Computed values

Na3PO2S2 in Fmm2; r²SCAN+rVV10; volume 17.7 Å³ per atom; vs lab value: Na3PO2S2 (Pbca): volume 18.17 Å³/atom (diffraction)
Fe₃Ni₂B₄ in Immm; r2SCAN; density 6.94 g/cm³; energy above competing phases 82 meV/atom; cohesive energy 5.53 eV/atom; states at Fermi level 0.51 per eV per atom